Simulation summary

SrHgPBr in Pmm2, orthorhombic, uniaxial [010] strain of +1% / MACE-MPA-0+D3(BJ) (machine-learned potential) / energy relative to the unstrained cell: 0.799 meV/atom / uniaxial stress, positive in tension: 0.828 GPa
AlAsO4 in P3121, +1.6% uniaxial strain along [0001] / HSE06@PBE / calculated smallest direct gap: 5.711 eV
TiAs in Fm-3m / r2SCAN+rVV10 / volume: 17.2 Å³/atom
Lu2Ru2GeSi in Pmn2_1, orthorhombic / DFT (PBE) / density: 10.18 g/cm³ / mean distance to the nearest neighbour: 2.619 Å / lattice constant a: 4.277 Å / lattice constant b: 6.893 Å / mean distance from the Lu site to its 16 nearest neighbours: 3.175 Å
Ga2AlBN4 in P-6m2, hexagonal / rev-vdW-DF2 / volume: 14.2 Å³/atom
zinc metasilicate in Imm2, orthorhombic / DFT (PBE) / mean electron mass: 0.33 m_e
Ge5Si in Imm2, orthorhombic, biaxial ε∥ = +0.75%, (001) plane / DFT-LDA / hole mass (harmonic mean over directions): 0.087 m_e / energy relative to the unstrained cell: 1.076 meV/atom / mean in-plane stress, positive in tension: 1.074 GPa
arsenolamprite (arsenic), under an applied pressure of 1 GPa / r2SCAN+rVV10 (remark: doubtful: it relaxed to a cell whose proportions differ from the given one's by over 8%; without LO-TO splitting) / top optical phonon: 271 cm-1; vs measured: As (Cmce) at ambient pressure: highest zone-centre phonon 254.5 cm⁻¹ (295 K, Raman)